CsIn<sub>3</sub> intermetallic (#119)
functional: HSE06
volume per atom: 36.2 A^3/atom
measured: volume 34.77 Å³/atom (diffraction)

SrCu2O2 (I41/amd), +1.5% biaxial strain in the (100) plane
functional: PBEsol
volume per atom: 14.5 A^3/atom

Ge<sub>3</sub>SbO<sub>4</sub>F<sub>3</sub> (#1)
functional: evGW@r2SCAN
calculated band gap: 4.96 eV

C<sub>5</sub>H<sub>4</sub>Br<sub>2</sub>OS<sub>2</sub> (#15), at 3 GPa
functional: HLE16
conduction-band effective mass: 1.62 m_0

Al<sub>4</sub>GaNP<sub>4</sub> (#44)
functional: PBEsol
calculated band gap: 0.45 eV

zirconium tin telluride (ZrSnTe<sub>4</sub>) (#36), +2.25% uniaxial strain along [010], other dimensions held
functional: rev-vdW-DF2
strain-induced change in total energy: 1.219 meV per atom
applied uniaxial stress (σ > 0 for tension): 0.547 GPa

indium bismuth selenide (InBiSe<sub>2</sub>) (#160), +1.5% uniaxial strain along [1-100]
functional: rVV10
remark: doubtful: the gap is so narrow that the bands may be inverted
conduction-band effective mass: 0.13 m_0

Cu<sub>5</sub>Zn<sub>2</sub>Al intermetallic (#139)
functional: vdW-DF3-opt2
volume per atom: 12.3 A^3/atom

Mn<sub>2</sub>Fe<sub>2</sub>PdNi<sub>3</sub> intermetallic (#12)
functional: PBEsol
volume per atom: 11.5 A^3/atom

cadmium chloride (CdCl<sub>2</sub>) (#166)
functional: HSE06
calculated band gap: 4.82 eV
measured: band gap 6.4 eV (single crystal, near-normal-incidence reflectance)

Au<sub>4</sub>CuGa intermetallic (#65)
functional: MACE-MPA-0 (machine-learned potential)
bulk modulus K: 120 GPa

TaCu<sub>5</sub> intermetallic (#189)
functional: ADP (force field)
remark: doubtful: it relaxed to a cell whose proportions differ from the given one's by over 8%
bulk modulus K: 310 GPa

Hf<sub>2</sub>Ti<sub>2</sub>Al<sub>3</sub> intermetallic (#191)
functional: WC
calculated band gap: 0.00 eV

YLuAu<sub>2</sub>In<sub>4</sub> intermetallic (#38)
functional: MACE-MPA-0 (machine-learned potential)
remark: without LO-TO splitting
highest phonon wavenumber at q = 0 (without LO–TO splitting): 149 1/cm

VRuCoGa (P4mm)
functional: mBEEF
volume per atom: 12.6 A^3/atom

wurtzite CdO (P63mc)
functional: PET-OMat-S (machine-learned potential)
volume per atom: 17.1 A^3/atom
measured: CdO (Fm-3m): volume 12.94 Å³/atom (diffraction)

iron nickel hafnium oxide (FeNiHf<sub>2</sub>O<sub>6</sub>) (#146)
functional: SCAN+rVV10
remark: doubtful
reciprocal of the direction-averaged inverse hole effective mass: 4.861 m_0

Pb<sub>2</sub>SiS<sub>4</sub> (#11)
functional: PBEsol
volume per atom: 23.6 A^3/atom
measured: Pb2SiS4 (P21/c): volume 24.43 Å³/atom (diffraction)

Zr<sub>2</sub>In intermetallic (#63), on the lattice of Ti2In
functional: LDA
near-Fermi-level density of states (DOS, window half-width ≈ 0.2 eV): 0.765 states/eV per atom

Zr<sub>4</sub>Ti<sub>3</sub>Al<sub>5</sub>V<sub>4</sub> intermetallic (#107)
functional: PET-OMat-S (machine-learned potential)
enthalpy of formation: -0.19 eV per atom

CoInPd<sub>4</sub> intermetallic (#6)
functional: LDA
net spin moment: 0.37 Bohr magnetons per atom

Np<sub>2</sub>Pd<sub>2</sub>In intermetallic (#127)
functional: CHGNet 0.3.0 (machine-learned potential)
remark: not the ground state; doubtful: it relaxed to a cell whose proportions differ from the given one's by over 8%
bulk modulus K: 93 GPa

LaCoAlGa intermetallic (#36)
functional: r2SCAN
volume per atom: 18.9 A^3/atom

Sc3S2 (R-3m), -1.5% biaxial strain in the (10-10) plane
functional: r2SCAN
near-Fermi-level density of states (DOS, window half-width ≈ 0.2 eV): 0.844 states/eV per atom
strain-induced change in total energy: 5.326 meV per atom
mean in-plane normal stress in the tension-positive convention: -2.802 GPa